First-principles data

With HSE, we obtain for Mg₂OS (space group Pmmn) a ΔHf of -2.1 eV atom⁻¹.

Calculations on Y₆MoO₁₂ (space group R3̄) with r2SCAN+rVV10 yield a ΔHf of -3.6 eV atom⁻¹.

With HSE06+D3, we obtain for ScGeSe₃ (space group Cmc2₁) a ΔHf of -1.0 eV atom⁻¹.

Calculations on CuHg₂GaS₄ (space group I4̄2m) with r²SCAN yield a ΔHf of -0.4 eV atom⁻¹.

Calculations on CrPSe₂S₂ (space group C2/m) with r2SCAN+rVV10 yield a ΔHf of -0.5 eV atom⁻¹.

Calculations on CuSbS₃ (space group R3̄) with HSE06+D3 yield a ΔHf of -0.2 eV atom⁻¹.

Calculations on Ra₃Lu₄O₉ (space group R3̄) with r²SCAN yield a ΔHf of -3.4 eV atom⁻¹.

Calculations on Zn3Te2Se (space group Cc) with r²SCAN yield a ΔHf of -0.6 eV atom⁻¹.

With r2SCAN+U, we obtain for Cu₂CoO₄ (space group Fd3̄m) a ΔHf of -0.8 eV atom⁻¹.

With HSE, we obtain for Ag₂CdSiS₄ (space group I4̄2m) a ΔHf of -0.6 eV atom⁻¹.

With HSE, we obtain for SrSi₄O₉ (space group P321) a ΔHf of -2.9 eV atom⁻¹.

Calculations on LaY2Ge4 (space group Immm) with r²SCAN yield a ΔHf of -0.9 eV atom⁻¹.

As measured, ZrTe2 (P-3m1) has a formation enthalpy of -294.1 kJ/mol (powder, 298.15 K, fluorine combustion calorimetry). With r2SCAN+D4, we obtain for CdI2-type zirconium ditelluride a ΔHf of -1.1 eV atom⁻¹.

Calculations on PaC (space group Fm-3m) with GGA-PBEsol yield a ΔHf of -0.5 eV atom⁻¹.

Calculations on potassium tetratitanate (space group C2/m) with r2SCAN+rVV10 yield a ΔHf of -3.2 eV atom⁻¹.

With r²SCAN, we obtain for Mn₅CrO₈ (space group C2/m) a ΔHf of -2.1 eV atom⁻¹.

With r²SCAN, we obtain for CaRh₂B₂ (space group Fddd) a ΔHf of -0.7 eV atom⁻¹.

Calculations on ScGe (space group Cmcm) with r²SCAN yield a ΔHf of -0.9 eV atom⁻¹.

Calculations on MgWIr2 (space group Fm-3m) with r²SCAN yield a ΔHf of -0.1 eV atom⁻¹.

With r2SCAN+rVV10, we obtain for Sr2P2S6 (space group R-3) a ΔHf of -1.2 eV atom⁻¹.

Calculations on CaCdSn (space group P6̄2m) with r²SCAN yield a ΔHf of -0.6 eV atom⁻¹.

Calculations on lithium aluminum molybdate (space group P1̄) with HSEsol yield a ΔHf of -2.3 eV atom⁻¹.

Calculations on Sc₂SiCl₂ (space group R3̄m) with r2SCAN+D4 yield a ΔHf of -1.7 eV atom⁻¹.

Calculations on cubic potassium hexachlorotellurate with r2SCAN+rVV10 yield a ΔHf of -1.5 eV atom⁻¹.